At the DFT-r2SCAN level, Ca$_{9}$ReO$_{9}$ (P4/nmm) shows a modulus of rigidity of 85 GPa and a modulus of elasticity in tension of 207 GPa.
At the DFT-r2SCAN level, AgVMoTeO$_{8}$ (C2) shows a net spin moment of 0.00 Bohr magnetons per atom.
At the DFT-r2SCAN level, NaY$_{4}$S$_{5}$ (Immm) (NSP calculation) shows a crystal density of 4.20 g/cc, an atomisation energy per atom of 5.45 eV atom⁻¹ and a DOS(E$_{F}$) of 0.304 per eV per atom.
In experiments on Sr3(AsO4)2 (R-3m), the formation enthalpy is -800.7 kcal/mol (single crystal, 298 K). At the DFT-r2SCAN level, Sr$_{3}$(AsO$_{4}$)$_{2}$ (strontium arsenate) (R$\bar{3}$m) shows a formation energy of -2.52 eV atom⁻¹.
According to r2SCAN+U, La2Mo3O12 (C2/c) has a modulus of rigidity of 29 GPa and a modulus of elasticity in tension of 74 GPa.
According to DFT-r2SCAN, LiMgInTeO6 (R3) has a formation energy of -1.91 eV atom⁻¹.
At the DFT-r2SCAN level, Ca$_{2}$ZnAl$_{2}$Si$_{3}$ (P3m1) shows a formation energy of -0.41 eV atom⁻¹.
At the RPBE level, the (101) surface of Rh5IrSe8 (P2/m) shows a DFT (RPBE) adsorption energy for H* of 0.14 eV, a DFT (RPBE) adsorption energy for S* of 0.74 eV and a RPBE adsorption energy difference E$_{ads}$(H) − E$_{ads}$(S) of -0.60 eV.
According to DFT-r2SCAN, Ca$_{3}$Bi$_{2}$Al$_{2}$O$_{3}$ (R32) has a bulk modulus K of 53 GPa.
According to DFT-r2SCAN, La$_{3}$CSb (P4/mbm) has a net spin moment of 0.00 Bohr magnetons per atom.
According to DFT-r2SCAN, Mo$_{6}$ZnP (Pm$\bar{3}$) has a net spin moment of 0.00 Bohr magnetons per atom.
According to DFT-r2SCAN, AgCu$_{2}$TaTe$_{2}$S$_{2}$ (P2) has a modulus of rigidity of 19 GPa and a modulus of elasticity in tension of 49 GPa.
According to r2SCAN+rVV10, Ta$_{2}$FeCoGeSb (102) (I2$_{1}$2$_{1}$2$_{1}$) (NSP calculation) has an E$_{surf}$ of 2.72 J m⁻².
At the DFT-r2SCAN level, EuTa$_{7}$O$_{19}$ (P6$_{3}$22) (remark: the magnetic order is undecided) shows a net spin moment of 0.00 Bohr magnetons per atom.
According to DFT-HSE06, ZnAl$_{2}$SiAs$_{4}$ (P222$_{1}$) has a calculated direct band gap of 1.80 eV, a bandgap calculated with spin–orbit coupling (SOC) of 1.70 eV, a crystal density of 4.16 g/cc and an E$_{hull}$ (compound itself excluded from the hull) of 16 meV atom⁻¹.
In the lab, NiNb2O6 (Pbcn) shows a highest zone-centre phonon of 882 cm⁻¹ (columbite, orthorhombic, powder, 300 K, micro-Raman). According to a learned potential, harmonic, on a structure that the potential relaxed and DFT didn't, NiNb2O6 (Pbcn) has a lowest Γ-point optical phonon frequency from a machine-learned potential (negative if imaginary) of 79 cm^-1, a highest zone-centre mode wavenumber from an ML force field neglecting LO/TO splitting of 890 cm^-1, a lowest phonon frequency at cell-doubling wavevectors from a machine-learning potential (negative if imaginary) of 45 cm^-1, a frequency of the most unstable phonon mode with a machine-learned interatomic potential (negative, or 0 if all modes are stable) of 0 cm^-1, a highest phonon wavenumber calculated with a machine-learning force field of 896 cm^-1 and a first moment of the normalised phonon DOS from a machine-learned potential of 388 cm^-1.
According to DFT-r2SCAN, RhSn$_{11}$Ge$_{3}$SbO$_{32}$ (Fmm2) has a bulk modulus K of 212 GPa.
At the r2SCAN+rVV10 level, BaMg2AlSb3 (C2/m) shows a formation energy of -0.68 eV atom⁻¹.
According to DFT-r2SCAN, LiBa$_{4}$Lu$_{3}$H$_{6}$O$_{6}$ (Im$\bar{3}$m) has a crystal density of 6.36 g/cc, an E$_{hull}$ (compound itself excluded from the hull) of 49 meV atom⁻¹ and an atomisation energy per atom of 4.82 eV atom⁻¹.
At the DFT-r2SCAN level, ScHf$_{2}$TiC$_{4}$ (R$\bar{3}$m) shows a crystal density of 8.64 g/cc, an E$_{hull}$ (compound itself excluded from the hull) of 86 meV atom⁻¹, an atomisation energy per atom of 7.34 eV atom⁻¹ and a DOS(E$_{F}$) of 0.27 per eV per atom.
In experiments on Mg3As2 (Mn2O3 type, Ia-3), the density is 3.138 g/cm³ (X-ray). At the r2SCAN+rVV10 level, trigonal magnesium arsenide (NSP calculation) shows a crystal density of 3.52 g/cc and an atomisation energy per atom of 3.07 eV atom⁻¹.
According to r2SCAN+rVV10, In$_{2}$Se$_{3}$ (indium(III) selenide) (P31m) has a modulus of rigidity of 13 GPa and a modulus of elasticity in tension of 34 GPa.
At the DFT-r2SCAN level, FeCo$_{2}$BeSi$_{2}$ (Cmmm) shows a modulus of rigidity of 145 GPa and a modulus of elasticity in tension of 363 GPa.
According to DFT-HSE06, ScAl$_{3}$N$_{4}$ (Pmn2$_{1}$) has a net spin moment of 0.00 Bohr magnetons per atom.
In the lab, LiFeO2 (cubic, Fm-3m) shows a density of 4.368 g/cm³ (single crystal). At the r2SCAN+U level, LiFeO2 (Pna21) shows a crystal density of 3.57 g/cc and an E$_{hull}$ (compound itself excluded from the hull) of 12 meV atom⁻¹.
At the r2SCAN+U ΔSCF, scaled to measurement level, Ba$_{2}$(BO$_{3}$)Br (P$\bar{3}$m1) shows an estimated lowest 4f→5d absorption energy of Ce³⁺ of 3.65 eV.
According to r2SCAN+U+rVV10, Na2Li3Fe5O10 (R-3m) (remark: the magnetic order is undecided) has a net spin moment of 0.00 Bohr magnetons per atom.
At the rev-vdW-DF2 level, N2O (Pnma) shows a calculated band gap of 5.89 eV.
At the DFT-r2SCAN level, MgCr$_{2}$O$_{7}$ (magnesium dichromate) (Pa$\bar{3}$) shows a net spin moment of 0.00 Bohr magnetons per atom.
At the r2SCAN+rVV10 level, WB$_{2}$S$_{4}$ (P3m1) shows a bulk modulus K of 59 GPa.
At the DFT-r2SCAN level, the (10-10) surface of Sc2CO (P-6m2) (remark: on the ScC side of (10−10), N next to Sc, H to C) shows a r2SCAN energy of NH$_{3}$ fragments coadsorbed on neighboring sites of -2.82 eV.
According to r2SCAN+rVV10, NaCu$_{5}$S$_{3}$ (P6$_{3}$22) has a modulus of rigidity of 27 GPa and a modulus of elasticity in tension of 70 GPa.